Computed values

formula & symmetry & system & theory & cell volume per atom [Å³/atom] & experiment \\
\hline
Mg2AsH & R-3m, rhombohedral & pressurized to 10 GPa & DFT-PBEsol & 14 & - \\
Sc3In2Ga3 & P-6m2 & - & PET-OMat-S (machine-learned potential) & 22 & - \\
Re2S3Se & P-3m1, trigonal & - & PBE+D3(BJ) & 17 & - \\
zinc-blende GaN & F-43m & - & PET-MAD-S 1.6 (machine-learned potential) & 11 & GaN (P63mc): volume 11.52 Å³/atom (diffraction) \\
Li2TaNbO6 & R3 & +2% biaxial strain in the (0001) plane & SevenNet-0 (machine-learned potential) & 11 & - \\
Zr3C2 & P63/mmc, hexagonal & - & DFT-PBEsol & 15 & - \\
SnGe3 & P-4m2, tetragonal & +1% uniaxial deformation along [110] & DFT-PBEsol & 26 & - \\
Ta3NbS7Se & P3m1 & - & PBE+D3(BJ) & 19 & - \\
Pd5NiTe6 & P-3m1, trigonal & -2.25% uniaxial deformation along [0001] & DFT-PBE & 21 & - \\
Ge2ZrNbO6 & Pmm2, orthorhombic & - & DFT-PBEsol & 13 & - \\
InAlN2 & P-4m2 & - & PET-MAD-S 1.6 (machine-learned potential) & 13 & - \\
BeMg3O4 & P3m1, trigonal & - & DFT-PBEsol & 11 & - \\
Cd2SeTe & R3m, rhombohedral & -3% (0001) biaxial strain & PET-OMat-S+D3(BJ) (machine-learned potential) & 31 & - \\
In2AlN2As & Imm2, orthorhombic & - & PET-MAD-S 1.6 (machine-learned potential) & 17 & - \\
filled skutterudite PrFe4P12 & - & - & DFT-PBE & 14 & volume 14.03 Å³/atom (diffraction) \\
D022 TaGa3 & - & - & PET-OMat-S (machine-learned potential) & 16 & volume 16.05 Å³/atom (diffraction) \\
AuInSeTe & P3m1, trigonal & - & DFT-PBE & 32 & - \\
HfZr2Se6 & Immm, orthorhombic & - & PET-MAD-S 1.6 (machine-learned potential) & 23 & - \\
BaAl2SnO6 & P4/mmm, tetragonal & - & DFT-PBEsol & 11 & - \\
cubic perovskite calcium stannate & Pm-3m, cubic & - & MACE-MPA-0 (machine-learned potential) & 13 & volume 10.97 Å³/atom (diffraction) \\
Au5HCl4 & I4/mmm, tetragonal & pressurized to 3 GPa & rVV10 & 22 & - \\
Hf5CN4 & R-3m, rhombohedral & - & PET-OMat-S (machine-learned potential) & 12 & - \\
OsGe & P213, cubic & - & PET-MAD-S 1.6 (machine-learned potential) & 15 & - \\
K2TaNbO6 & R3m, rhombohedral & -3% (11-20) biaxial strain & DFT (LDA) & 12 & - \\